First-principles data

Crystal; Space group; Case; Theory; Remark; ω_max(Γ) [1/cm]; measured
cadmium(II) telluride; -; +4.5% axial strain along [110] at fixed cross-section; r²SCAN; without LO-TO splitting; 129; unstrained CdTe (F-43m): highest zone-centre phonon = 141 cm⁻¹ (Raman scattering)
Ni5AuSn6; R-3; -; r²SCAN; without LO-TO splitting; 253; -
In2N4ScY; Cmmm; -; PBEsol; without LO-TO splitting; 583; -
Mo2TaV; C2/m; -; PBEsol; without LO-TO splitting; 271; -
Ca3GaZn2; P4/mmm; -; r²SCAN; without LO-TO splitting; 180; -
ordered Mg0.75Cd0.25S; P-4m2; -; PET-OMAD-S (machine-learned potential); without LO-TO splitting; 385; -
xenon; P6_3/mmc; at p = 4.5 GPa; SevenNet-l3i5+D3(BJ) (machine-learned potential); without LO-TO splitting; 83; -
SrVNO2; Ima2; -; PET-OMAD-S (machine-learned potential); "doubtful: it relaxed to a cell whose proportions differ from the given one's by over 8%; without LO-TO splitting"; 872; -
CsF6FrPb2; Fm-3m; (111) biaxial strain, ε = -1.6%; HSE06; without LO-TO splitting; 421; -
HfTa4; C2/m; -; MACE-MPA-0 (machine-learned potential); without LO-TO splitting; 122; -
Al3Cu2; P-3m1; -; HSE06; without LO-TO splitting; 347; -
Cd3MgS2Se2; R3m; (0001) biaxial strain, ε = -2%; HSE06; without LO-TO splitting; 320; -
CaNb2Ru3; P4/mmm; -; PET-OMat-S (machine-learned potential); without LO-TO splitting; 261; -
CoF6Pt; R-3; (10-10) biaxial strain, ε = -0.8%; r²SCAN; without LO-TO splitting; 562; -
Al4CuMg; C2/m; constrained to the MgAgAl4 lattice; MACE-MPA-0 (machine-learned potential); without LO-TO splitting; 268; -
Mn2CSb; P63/mmc; on the lattice of Nb2CSb; SevenNet-0 (machine-learned potential); without LO-TO splitting; 325; -
Cd2S2Se2Sn; Fmm2; -; r²SCAN; without LO-TO splitting; 337; -
rubidium hexafluorotantalate(V); Fm-3m; +2% axial strain along [001] at fixed cross-section; r²SCAN; without LO-TO splitting; 690; -
Cl4SSc4Se3; Fmm2; -; HSE06+D3(BJ); without LO-TO splitting; 342; -
gadolinium orthogallate; R-3c; constrained to the GdAlO3 lattice; PBEsol; without LO-TO splitting; 812; -
dihafnium sulfide; P6_3/mmc; under uniaxial strain of +1.2% in the [11-20] direction; SevenNet-l3i5 (machine-learned potential); without LO-TO splitting; 326; -
Al2As4Ga3P; R3m; -2.4% axial strain along [11-20] at fixed cross-section; PET-OMat-S+D3(BJ) (machine-learned potential); without LO-TO splitting; 390; -
MgSe3Zn2; P6_3mc; -; PET-MAD-S 1.6 (machine-learned potential); without LO-TO splitting; 337; -
Al3GaN2P2; P3m1; -; MACE-MPA-0 (machine-learned potential); without LO-TO splitting; 651; -